{"compound": "ferrite (iron)", "system": "-1.5% (001) biaxial strain", "method": "SevenNet-l3i5 (machine-learned potential)", "atomic volume [Å3/atom]": 11, "experiment": "unstrained Fe (Im-3m): volume = 11.84 Å³/atom (diffraction)"}